Computed values

compound, symmetry, system, theory, V/N [Å³/atom], expt.
NaHZnP2O7, P-1, -, SevenNet-l3i5 (machine-learned potential), 11.3, volume = 10.75 Å³/atom (diffraction)
ordered Cd0.5Zn0.5Se, P-4m2, -, Stillinger-Weber (force field), 25.1, -
ordered Cs0.5K0.5CaP, Pmmm, -, PET-MAD-S 1.6 (machine-learned potential), 35.9, -
MoAl2, P4/mmm, -, EAM (force field), 22.0, -
Ta4NbVN6, P-6, -, PET-OMAD-S (machine-learned potential), 10.9, -
PbCdSeTe, R3m, +3% [11-20] uniaxial strain, SevenNet-0 (machine-learned potential), 29.4, -
hafnium oxide, C2/m, -, PET-OMat-S (machine-learned potential), 14.7, HfO2 (P21/c): volume = 11.53 Å³/atom (diffraction)
HfMo2N3, C2/m, -0.8% [010] uniaxial strain, PET-OMat-S (machine-learned potential), 10.7, -
cubic LaAlO3, Pm-3m, -1.5% uniaxial strain along [110], r²SCAN+D3(BJ), 10.7, unstrained LaAlO3 (Pm-3m): volume = 11.08 Å³/atom (diffraction)
ordered Zr0.25Ti0.75O2, P-4m2, pressure: 8 GPa, rigid-ion Morse (force field), 11.7, -
ordered PbS0.25Se0.75, P4/mmm, -, revTPSS, 28.4, -
VAsBr, P3m1, -1% [1-100] uniaxial strain, PBE+D3(BJ), 19.3, -
sodium thioarsenate, P-42_1c, biaxially strained by +2.4% in the (100) plane, MACE-MPA-0 (machine-learned potential), 23.5, -
Co3Cu2, Immm, +0.8% [100] uniaxial strain, LDA, 10.4, -
Y2HfZrO7, Cm, -, MACE-MPA-0 (machine-learned potential), 16.8, -
zinc-blende AlP, F-43m, -, LDA, 20.2, -
ordered Zr0.25Ti0.75Si, Pm, biaxially strained by +2.4% in the (001) plane, PET-OMAD-S (machine-learned potential), 15.7, -
FeNi9, P-6m2, -, EAM (force field), 11.0, -
rhombohedral lithium niobate, R3c, -, RPBE, 11.5, "volume = 10.63 Å³/atom (293 K, diffraction)"
HfTi2Mo3N6, P3m1, -, r2SCAN, 10.2, -
AlVO3, Pm-3m, -, PBEsol, 9.2, -
RuNiSi3, I4mm, -, PBE, 12.7, -
β-NiMn, -, pressure: 10 GPa, MEAM (force field), 11.1, NiMn (Pm-3m) at ambient pressure: volume = 13.23 Å³/atom (diffraction)
BaSrIrO4, I4mm, -, PBEsol, 14.2, -